{"compound": "AgAlGeSe4", "space_group": "I-4", "system": "temperature: 300", "method": "DFT-r2SCAN", "lattice thermal conductivity along c at 300 K by the Boltzmann equation in r2SCAN [W/(m K)]": 2.10}
{"compound": "LiFeSi2", "space_group": "Fm-3m, no. 225", "system": "(210) slab, no spin", "method": "DFT-r2SCAN", "work function [eV]": 2.93}
{"compound": "Li3Zr4Ni4In3Pb", "space_group": "R3m", "system": "temperature: 300, bands: hse06, carriers: electrons, doping: 19", "method": "strained cells' stresses (r2SCAN)", "longitudinal modulus, as AMSET was given it [GPa]": 209}
{"compound": "K2NaAl3Sn15", "space_group": "P1, no. 1", "method": "r2SCAN+rVV10", "magnetic moment [μB/atom]": 0.00}
{"compound": "Be3CoS4", "space_group": "P3m1, no. 156", "method": "DFT-HSE06", "computed least direct gap [eV]": 2.41}
{"compound": "AuAlO2", "space_group": "Pna21, no. 33", "method": "r2SCAN+rVV10", "density [g/cm³]": 7.84, "energy above competing phases [meV/atom]": 267, "cohesive energy [eV/atom]": 5.19}
{"compound": "CoPt", "space_group": "I41/amd, no. 141", "measured": "CoPt (P4/mmm): formation enthalpy -25 kJ/mol (thermochemical compilation)", "method": "DFT-r2SCAN", "formation energy [eV/atom]": -0.10}
{"compound": "Hf2GeSiTe2", "space_group": "P-4m2", "method": "DFT-r2SCAN", "shear modulus [GPa]": 33, "Young's modulus [GPa]": 78}